Computed values

Sc2BC2 (space group I4/mmm) by PET-OMAD-S (machine-learned potential) -> ΔEf -0.6 eV/atom
spinel CdIn2O4 (space group Fd-3m) by r2SCAN (remark: doubtful: it includes the strain energy of another functional's geometry) -> ΔEf -1.7 eV/atom
Cr3Te4, sheet by LDA -> ΔEf 0.1 eV/atom
In2AlGaP4 (space group Pm) by PBE -> ΔEf -0.4 eV/atom
SnGe3Te4 (space group Cmmm) by PBEsol (remark: doubtful: it includes the strain energy of another functional's geometry) -> ΔEf -0.1 eV/atom
thortveitite-type indium germanate by r2SCAN (remark: doubtful: it includes the strain energy of another functional's geometry) -> ΔEf -1.8 eV/atom
YGa4N5 (space group C2/m) by PBEsol -> ΔEf -0.4 eV/atom
TaPtSe4 (space group P2/m) by PBEsol (remark: doubtful: it includes the strain energy of another functional's geometry) -> ΔEf -0.4 eV/atom
Pd2GeSi (space group P21/m) by r2SCAN (remark: doubtful: it includes the strain energy of another functional's geometry) -> ΔEf -0.5 eV/atom
Cs4SnPb3Br12 (space group Im-3m) by MACE-MPA-0 (machine-learned potential) -> ΔEf -1.4 eV/atom
HfSSe (space group P-6m2) by LDA (remark: doubtful: it includes the strain energy of another functional's geometry) -> ΔEf -1.3 eV/atom
Ag3Cu3Sn2 (space group Pmm2) by PBEsol -> ΔEf 0.0 eV/atom
ZrPtSi (space group F-43m) by r2SCAN -> ΔEf -1.1 eV/atom
GaB5N3P3 (space group P3m1) by PET-OMat-S (machine-learned potential) (remark: doubtful: it includes the strain energy of another functional's geometry) -> ΔEf 0.3 eV/atom
MnCuInAl (space group P4mm) by PBE -> ΔEf 0.0 eV/atom
InAl2Sb2As (space group Imm2) by r2SCAN -> ΔEf -0.3 eV/atom
CrMoN2 (space group R-3m) by PBE (remark: not the ground state; doubtful: it includes the strain energy of another functional's geometry) -> ΔEf -0.4 eV/atom
CoIr3Sn4 (space group R3) by r2SCAN (remark: doubtful: it includes the strain energy of another functional's geometry) -> ΔEf 0.0 eV/atom
CuFeRh2F12 (space group P-1) by PBEsol -> ΔEf -1.8 eV/atom
LaInS3 (space group P3m1) by PBE -> ΔEf -1.2 eV/atom
GaAlAsBi (space group Pmm2) by WC (remark: doubtful: it includes the strain energy of another functional's geometry) -> ΔEf -0.1 eV/atom
Cs3KAg2Bi2 (space group Pm) by PBE -> ΔEf -0.3 eV/atom
SrMnSi2O7 (space group Cmcm) by PBE+U -> ΔEf -2.8 eV/atom
V4CN3 (space group Pm-3m) by PBEsol -> ΔEf -1.0 eV/atom
In2GaAlO6 (space group P-6m2) by PBE+D3 (remark: doubtful: it includes the strain energy of another functional's geometry) -> ΔEf -2.0 eV/atom
Sc2Ga (space group P63/mmc) by PET-MAD-S 1.6 (machine-learned potential) -> ΔEf -0.6 eV/atom
Hf2ZrTiSi4 (space group Pmm2) by PBEsol -> ΔEf -0.6 eV/atom
Eu2Ni3Al5 (space group Ibam) by PBE+U -> ΔEf -0.4 eV/atom
InGa3Sb4 (space group Amm2) by PBE -> ΔEf -0.1 eV/atom
B2 RuTi by PBE -> ΔEf -0.7 eV/atom [experimental value: formation enthalpy = -154 kJ/mol (by calorimetry)]
Na3In2Cl5 (space group C2/m) by r2SCAN (remark: doubtful: it includes the strain energy of another functional's geometry) -> ΔEf -1.6 eV/atom
NbMo3Se8 (space group Pmm2) by r2SCAN (remark: doubtful: it includes the strain energy of another functional's geometry) -> ΔEf -0.8 eV/atom